Formula & Space group & Functional & Result & lab value \\
\hline
alpha-strontium germanate & - & r2SCAN & computed minimum direct band gap 4.18 eV & SrGeO3 (cubic perovskite, Pm-3m): smallest direct gap = 3.5 eV \\
Ni3TeO6 & R3 & r2SCAN & computed minimum direct band gap 1.77 eV & optical gap = 2.6 eV (roughly, the onset of strong interband transitions, at 4.2 and 300 K, from optical transmittance, on a single crystal) \\
KSnSb & P6$_{3}$mc & HSE06 & computed minimum direct band gap 0.78 eV; computed electronic band gap E$_{g}$ with SOC included 0.64 eV & optical gap = 0.54 eV (from a Tauc plot for an indirect gap, at an unstated temperature, by diffuse reflectance) \\
ordered ZnSe$_{0.2}$S$_{0.8}$ & I$\bar{4}$ & HSE06 & computed minimum direct band gap 3.21 eV; computed electronic band gap E$_{g}$ with SOC included 3.15 eV & - \\